DFT results

We ran MACE-MPA-0 (machine-learned potential) on MgZn₂HgSe₄ (space group Pmm2) (under biaxial strain of -0.5% in the (001) plane) (remark: without LO-TO splitting) and found that its highest Γ-point phonon frequency is 281 cm^-1. When hcp lanthanum metal is calculated with BLYP, the mean atomic volume is 40 A^3/atom. In experiments on La (Fm-3m), the volume is 37.03 Å³/atom (diffraction). We ran WC on wurtzite carborundum and found that its theoretical E_g is 2.2 eV. When SiC (P63mc) is measured, the band gap is 3.2 eV (2H). We ran PBE+D3(BJ) on an isolated sheet of Bi₂InSbTe₆ and found that its theoretical direct band gap is 0.894 eV. We ran GW (G0W0@PBE) on SrCl2 (space group Pnnm) (on the lattice of CaCl2) and found that its theoretical direct band gap is 8.117 eV. Experimentally, unstrained SrCl2 (Fm-3m) has a band gap of 7.5 eV. When Mg₅ZnO₆ (space group C2/m) (under biaxial strain of +1% in the (001) plane) is calculated with rigid-ion Morse (force field), the total energy per atom referenced to zero strain is 1.938 meV atom⁻¹ and the ⟨σ_∥⟩ (tension positive) is 3.212 GPa. When HgSiBi2 (space group P3m1) is calculated with DFT (PBE), the mean atomic volume is 36 A^3/atom. When wurtzite InN (space group P63mc) is calculated with PBE+SOC, the elastic constant C44 is 41.67 GPa, the ν_H is 0.312, the calculated Vickers hardness (empirical relation) is 7.133 GPa, the polycrystalline longitudinal sound velocity is 5.156 km s⁻¹, the S-wave velocity of the polycrystalline material is 2.697 km s⁻¹ and the elastic Debye temperature θ_D is 353.1 K. In experiments on it, the Vickers hardness is 11.2 GPa and the Debye temperature is 660 K (298 K). In experiments on InN (P63mc), the C44 is 55 GPa (film, grazing-incidence inelastic x-ray scattering). When CrZnSe₂ (space group P3m1) is calculated with DFT (PBEsol), the ρ is 5.010 g cm⁻³, the average nearest-neighbor distance is 2.448 Å, the lattice parameter a is 3.938 Å, the unit-cell edge length c is 6.794 Å and the average nearest-neighbor distance at the 4-coordinate Cr site is 2.478 Å. We ran HSE06@PBE on a sheet of MoSSe and found that its theoretical direct band gap is 2.341 eV. We ran PBEsol+D3(BJ) on In₅GaAsP₂Sb₃ (space group Pm) (+3.6% shear deformation between [010] and [001]) and found that its total energy per atom referenced to zero strain is 2.472 meV atom⁻¹ and its shear stress σ_s is 0.772 GPa. We ran DFT (PBEsol) on W₃MoGe₂Si₆ (space group C2/m) (remark: doubtful: it includes the strain energy of another functional's geometry) and found that its E_form is -0.4 eV per atom.